Computed values

At the PBE level, the (100) surface of beta-GaAlO3 (C2/m) (11.9 Å film) shows a valence band maximum below the vacuum level of 7.10 eV.

According to PET-OMat-S (machine-learned potential), Mn2Fe3Co3 (R-3m, #166) has a Θ_D (elastic) of 473.6 K.

According to HSE06@PBE, the ordered AlAs0.5Sb0.5(11-20) surface (R3m, #160) (8.5 Å film) has an E_vac − E_CBM of 3.87 eV.

At the rVV10 level, a Cl substitutional on S in ordered CdS0.5Se0.5 (P4/nmm, #129) (1 in 8) shows an energy of substitution of -1.11 eV.

According to PBEsol, Cd2Zn2SnGe3O12 (R3, #146) has a V/N of 11.0 Å³ per atom.

According to SevenNet-l3i5 (machine-learned potential), NaLiTi4O8 (F-43m) has a V/N of 11.4 Å³ per atom.

At the MACE-MPA-0 (machine-learned potential) level, MgCdZn2O4 (Amm2, #38) (remark: without LO-TO splitting) shows a highest optical phonon frequency at Γ of 549 1/cm.

According to PET-MAD-S 1.6 (machine-learned potential), Zn3SeTe2 (P3m1) has an elastic modulus C44 of 23.27 GPa, an isotropic Poisson ratio (VRH) of 0.281, a longitudinal sound speed in the polycrystalline material of 3.914 km/s, a polycrystalline shear wave velocity of 2.160 km/s and a Θ_D (elastic) of 240.2 K.

According to PBEsol, the RuVO4(100) surface (Cmmm, #65) (13.0 Å film) has an electronic density of states near the Fermi level (within about 0.2 eV) of 0.569 states/eV per atom.

At the SevenNet-0 (machine-learned potential) level, the PdNiGeSi(010) surface (Pmc2_1, #26) (5.9 Å film) shows a surface energy per unit area of 1.42 J m⁻².

At the HSE06@PBE level, the ordered Cd0.5Zn0.5Te(11-20) surface (P3m1, #156) (9.0 Å film) shows a calculated energy band gap of 2.40 eV.

At the PET-OMAD-S+D3(BJ) (machine-learned potential) level, the ordered AlP0.6As0.4(11-20) surface (R3m, #160) (5.9 Å film) shows a surface energy per unit area of 1.22 J m⁻².

At the TPSS level, rock-salt sodium bromide shows a V/N of 27.1 Å³ per atom. As measured, NaBr (Fm-3m) has a volume of 26.64 Å³/atom (diffraction).

According to r²SCAN, the LiNbO3-type lithium metatantalate(11-20) surface (7.8 Å film) has a calculated energy band gap of 3.45 eV. As measured, bulk LiTaO3 (R3c) has a band gap of 4.71 eV (UV absorption edge).

According to r²SCAN+D3(BJ), a sheet of Sn2SSe3 (P21/m) (2 layers) (remark: doubtful) has a CBM effective mass of 0.33 m0.

According to PET-OMat-S (machine-learned potential), a neutral Al-on-Ga antisite in ordered Ga0.5Al0.5P (P-4m2, #115) (32-atom cell, from the pure elements) has an E_f of -0.42 eV.

At the PBE+D3(BJ) level, a sheet of LuLaTe6 (Amm2) (1 layer) shows an electronic density of states near the Fermi level (within about 0.2 eV) of 0.233 states/eV per atom.

At the PET-OMat-S (machine-learned potential) level, PbCdTe2 (R-3m, #166) shows an elastic modulus C44 of 16.48 GPa.

According to r²SCAN, GaAlNP (Pmm2) has an electronic density of states near the Fermi level (within about 0.4 eV) of 0.030 states/eV per atom.

At the r²SCAN+D3(BJ) level, a sheet of Bi2Sb2SeTe5 (Pm) (3 layers) (remark: doubtful) shows an E_vac − E_CBM of 4.59 eV.

According to PBE+D3(BJ), yttrium(III) chloride (C2/m, #12) has a unit-cell edge length a of 6.861 angstrom, a unit-cell parameter b of 11.83 angstrom, a length of lattice vector c of 6.379 angstrom, a density of 2.681 g/cm³, a mean nearest-neighbour (NN) spacing of 2.643 angstrom and a lattice angle β of the conventional cell of 110.9 degrees. In experiments on it, a = 6.92, b = 11.94, c = 6.44 Å (diffraction, on the paper's own axes) and the density is 2.67 g/cm³.

According to HSE06, a 2D sheet of ordered GeI0.5Br1.5 (remark: doubtful: it includes the strain energy of another functional's geometry) has an alloy formation energy referenced to the corresponding GeI2 and GeBr2 sheets of 3.317 meV atom⁻¹.

At the PBE level, the TiTaAlC(11-20) surface (P-3m1, #164) (6.2 Å film) shows an electronic density of states near the Fermi level (within about 0.2 eV) of 0.608 states/eV per atom.

At the PBE level, the (11-20) surface of ZnHfO3 (R3c) (10.6 Å film) shows a calculated energy band gap of 3.11 eV.